Simulation summary

Task: estimate the vdW-DF3-opt2 result for AuI (space group P42/ncm).
Answer: ΔH$_f$ 0.00 eV atom⁻¹
As measured, it has a formation enthalpy of 0.84 kJ/mol, or 0.00435 eV/atom (298 K).

Task: estimate the PBE0 result for half-Heusler CoSbZr.
Answer: ΔH$_f$ -0.70 eV atom⁻¹

Task: estimate the r2SCAN-L result for B2 RuAl (space group Pm-3m).
Answer: ΔH$_f$ -0.67 eV atom⁻¹
In the lab, RuAl (Pm-3m) shows a formation enthalpy of -124 kJ/mol (give or take 0.017, by direct synthesis calorimetry).

Q: What does r2SCANh give for lithium nitrate (space group R3̄c)?
A: The ΔH$_f$ is -1.01 eV atom⁻¹.
As measured, it has a formation enthalpy of -482.9 kJ/mol (298.15 K, National Bureau of Standards evaluation of thermochemical measurements).

Task: estimate the HSE06+D3 result for rock-salt CrN (space group Fm-3m).
Answer: ΔH$_f$ -0.91 eV atom⁻¹
In experiments on CrN (Fm-3m), the formation enthalpy is -123.1 kJ/mol (298 K).

Task: estimate the HSE06, corrected for spin-orbit coupling result for OsO4 (space group C2/c).
Answer: ΔH$_f$ -0.80 eV atom⁻¹
As measured, OsO4 (C2/c) has a formation enthalpy of -94 kcal/mol (298 K).

Task: estimate the PBE0 result for tetragonal KN3 (space group I4/mcm).
Answer: ΔH$_f$ -0.06 eV atom⁻¹
When it is measured, the formation enthalpy is 1.381 kJ/mol (thermochemical measurement).

Q: What does vdW-DF-cx give for GdSi (space group Pnma)?
A: The ΔH$_f$ is -0.86 eV atom⁻¹.